Simulation summary

barium rhodium iridium boride (Ba2RhIr2B2) [C2/m, monoclinic] / r2SCAN / volume 18.0 Å³/atom
barium lanthanum plutonium oxide (Ba2LaPuO6) [P2_1/c, monoclinic] / r2SCAN / volume 17.4 Å³/atom
IrSe2Br [Pca2_1, orthorhombic] / r²SCAN+D4 / volume 21.9 Å³/atom
nickel oxide (Ni4O5) [P-3m1, trigonal] / r2SCAN / volume 10.2 Å³/atom
(C3NSCl3)2(Cl2) [P-1, triclinic] / r²SCAN+D4 / volume 21.1 Å³/atom
rubidium sodium cadmium oxide (RbNaCdO2) [Pnma, orthorhombic] / HSE06 / volume 17.2 Å³/atom
MnO (manganese monoxide) [P2_1/c, monoclinic] / r²SCAN+U / volume 13.9 Å³/atom [lab value: MnO (Fm-3m): volume 10.98 Å³/atom (diffraction)]
La2Pt2Sb [C2/c] / r2SCAN / volume 24.3 Å³/atom